Calculated properties

Calculations on Li2CdI4 (P-42m) with r2SCAN yield an atomic volume of 37.2 Å^3/atom.
Measurements on InVO4 (Cmcm) find a volume of 13.53 Å³/atom (diffraction). With r2SCAN+rVV10, we obtain for indium vanadate-III an atomic volume of 13.3 Å^3/atom.